Calculated properties

Formula  Space group  Case  measured  Functional  Result
HfTiN2  P3m1  Mo substituting for Hf (site 2 of 3), 1 in 12  -  DFT-PBE  unit cell dimension a 3.121 angstrom; lattice parameter c 15.12 angstrom; mean distance between the dopant and its 6 nearest neighbours 2.264 angstrom; change in average atomic volume -0.539 %
In₂ScGaO₆ (indium scandium gallium oxide)  R3  Sn dopant on an In site (site 2 of 2), site fraction 1/8  -  DFT-PBEsol  unit cell dimension a 5.343 angstrom; lattice parameter c 14.14 angstrom; mean distance between the dopant and its 6 nearest neighbours 2.156 angstrom; change in average atomic volume 0.663 %
rutile GeO2  P42/mnm  Si substituting for Ge, 1 in 8  -  DFT-PBEsol  unit cell dimension a 4.398 angstrom; lattice parameter c 2.861 angstrom; mean distance between the dopant and its 6 nearest neighbours 1.814 angstrom; change in average atomic volume -2.148 %
aluminium  I4/mmm  Fe substitutional, site fraction 1/36  -  DFT-r2SCAN  unit cell dimension a 2.810 angstrom; lattice parameter c 3.982 angstrom; mean distance between the dopant and its 12 nearest neighbours 2.749 angstrom; change in average atomic volume -1.220 %
Hf2Ta2VC5  R3m  N substituting for C (site 4 of 5), 20% N  -  DFT-PBEsol  unit cell dimension a 3.142 angstrom; lattice parameter c 38.15 angstrom; mean distance between the dopant and its 6 nearest neighbours 2.258 angstrom; change in average atomic volume -1.007 %
In3AlGa2N6  P31m  -  -  DFT (LDA)  unit cell dimension a 5.734 angstrom; lattice parameter c 5.443 angstrom
cubic strontium difluoride  Fm-3m  -  a = 5.782 Å (C1 (fluorite or antifluorite type)), density = 4.24 g/cm³ (fluorite)  DFT-PBEsol  unit cell dimension a 5.757 angstrom; theoretical density 4.372 g/cc; ⟨dNN⟩ 2.493 angstrom; min. internuclear distance 2.493 angstrom
monoclinic hafnium(IV) oxide  -  N dopant on an O site (4-fold site), 6.25% N doping  -  DFT-PBEsol  unit cell dimension a 5.045 angstrom; unit-cell parameter b 5.194 angstrom; lattice parameter c 5.279 angstrom; mean distance between the dopant and its 4 nearest neighbours 2.194 angstrom; change in average atomic volume 0.614 %
Ga₂AlN₃ (gallium aluminum nitride)  Imm2  -  -  DFT-PBEsol  unit cell dimension a 3.154 angstrom; unit-cell parameter b 9.460 angstrom; lattice parameter c 4.454 angstrom; theoretical density 5.210 g/cc; ⟨dNN⟩ 1.909 angstrom; min. internuclear distance 1.889 angstrom
HfSnSi2O8  I-4m2  In substituting for Si (site 1 of 2), 12.5% In  -  DFT-r2SCAN  unit cell dimension a 6.566 angstrom; lattice parameter c 6.133 angstrom; mean distance between the dopant and its 4 nearest neighbours 1.968 angstrom; change in average atomic volume 3.296 %
hcp elemental magnesium  -  Si substitutional, 4.17% Si doping  -  DFT-PBEsol  unit cell dimension a 3.146 angstrom; lattice parameter c 5.130 angstrom; mean distance between the dopant and its 12 nearest neighbours 3.080 angstrom; change in average atomic volume -2.241 %
ordered Mg₀.₄Zn₀.₆O  R-3m  Ag dopant on a Mg site, site fraction 1/8  -  DFT-r2SCAN  unit cell dimension a 3.022 angstrom; lattice parameter c 36.89 angstrom; mean distance between the dopant and its 6 nearest neighbours 2.251 angstrom; change in average atomic volume 1.843 %
RbCuO (rubidium copper oxide)  I4/mmm  -  a = 9.541, c = 5.812 Å (diffraction)  DFT-PBEsol  unit cell dimension a 9.420 angstrom; lattice parameter c 5.792 angstrom
ordered Hf₁.₅Zr₁.₅PdSi₄  Pm  -  -  DFT-r2SCAN  unit cell dimension a 6.738 angstrom; unit-cell parameter b 3.786 angstrom; lattice parameter c 10.40 angstrom; β (conventional cell) 93.89 °
palladium diselenide  Pa-3  -  -  DFT-PBE  unit cell dimension a 6.268 angstrom
antifluorite dipotassium monosulfide  -  As dopant on a S site, site fraction 1/8  -  DFT-PBE  unit cell dimension a 7.526 angstrom; mean distance between the dopant and its 8 nearest neighbours 3.357 angstrom; change in average atomic volume 2.659 %
Y₃Sc₃FeSb₂ (yttrium scandium iron antimonide)  Amm2  -  -  DFT-r2SCAN  unit cell dimension a 4.072 angstrom; unit-cell parameter b 13.63 angstrom; lattice parameter c 7.926 angstrom; theoretical density 5.290 g/cc; ⟨dNN⟩ 2.885 angstrom; mean separation ⟨d⟩ between antimony and its 9 closest neighbors 3.152 angstrom
ordered In₀.₂₅Ga₀.₇₅Se  P3m1  -  -  PBE+D3(BJ)  unit cell dimension a 3.837 angstrom; lattice parameter c 16.09 angstrom
intermetallic Fe₃CoNi₂  Pmmm  -  -  DFT-PBE  unit cell dimension a 2.523 angstrom; unit-cell parameter b 3.539 angstrom; lattice parameter c 7.621 angstrom
TiSn₃S₄Se₄  Cm  F dopant on a S site (site 2 of 3), site fraction 1/8  -  DFT-r2SCAN  unit cell dimension a 12.56 angstrom; unit-cell parameter b 7.620 angstrom; lattice parameter c 7.430 angstrom; mean distance between the dopant and its 3 nearest neighbours 2.446 angstrom; change in average atomic volume -0.280 %
W₂MoSi₆ (tungsten molybdenum silicide)  C222  -  -  DFT-PBEsol  unit cell dimension a 4.580 angstrom; unit-cell parameter b 7.941 angstrom; lattice parameter c 6.597 angstrom; theoretical density 8.751 g/cc; ⟨dNN⟩ 2.557 angstrom; min. internuclear distance 2.551 angstrom
ordered Sn₁.₅Ge₁.₅N₄  P-6  -  -  DFT-PBEsol  unit cell dimension a 8.423 angstrom; lattice parameter c 3.248 angstrom
intermetallic Fe₂PtPd  I4/mmm  -  -  DFT-PBEsol  unit cell dimension a 3.790 angstrom; lattice parameter c 7.399 angstrom; theoretical density 12.91 g/cc; ⟨dNN⟩ 2.648 angstrom; min. internuclear distance 2.648 angstrom
AlGaAs2  Cm  -  -  DFT-PBEsol  unit cell dimension a 14.91 angstrom; unit-cell parameter b 4.012 angstrom; lattice parameter c 9.579 angstrom
trilithium bismuthide  P6₃/mmc  -  Li3Bi (cubic, Fm-3m): density = 5.03 g/cm³ (X-ray)  DFT-PBEsol  unit cell dimension a 4.763 angstrom; lattice parameter c 8.463 angstrom; theoretical density 4.590 g/cc; ⟨dNN⟩ 2.749 angstrom; min. internuclear distance 2.748 angstrom
intermetallic ScZr  P3m1  W dopant on a Sc site (site 2 of 5), 20% W doping  -  DFT-r2SCAN  unit cell dimension a 3.206 angstrom; lattice parameter c 25.26 angstrom; mean distance between the dopant and its 12 nearest neighbours 3.098 angstrom; change in average atomic volume -4.642 %
ordered In₀.₅Al₀.₅N  P3m1  Si dopant on an In site, 1 in every 9, with +1.5% equibiaxial strain parallel to (0001) in the ordered crystal's frame  -  DFT-PBE  unit cell dimension a 3.386 angstrom; lattice parameter c 5.372 angstrom; mean distance between the dopant and its 4 nearest neighbours 1.803 angstrom; change in average atomic volume -1.497 %
SnWTe₄ (tin tungsten telluride)  P-6m2  In dopant on a Sn site, site fraction 1/4  -  rev-vdW-DF2  unit cell dimension a 3.580 angstrom; lattice parameter c 15.10 angstrom; mean distance between the dopant and its 6 nearest neighbours 3.121 angstrom; change in average atomic volume -0.005 %
MgZnO2  R-3m  Al substituting for Zn, 1 in 7  -  DFT-PBEsol  unit cell dimension a 3.019 angstrom; lattice parameter c 14.65 angstrom; mean distance between the dopant and its 6 nearest neighbours 1.989 angstrom; change in average atomic volume 1.026 %
Mg₃O₂Se  P-3m1  -  -  DFT-PBE  unit cell dimension a 3.306 angstrom; lattice parameter c 8.271 angstrom
LiAgF₂ (lithium silver fluoride)  I-42d  Pb dopant on a Li site, site fraction 1/8  -  DFT-PBE  unit cell dimension a 5.179 angstrom; lattice parameter c 8.744 angstrom; mean distance between the dopant and its 4 nearest neighbours 2.352 angstrom; change in average atomic volume 6.033 %
In2Ga2PAs3  R3m  Si substituting for As (site 1 of 3), 1 in 12  -  DFT-PBE  unit cell dimension a 4.165 angstrom; lattice parameter c 41.21 angstrom; mean distance between the dopant and its 4 nearest neighbours 2.535 angstrom; change in average atomic volume -0.362 %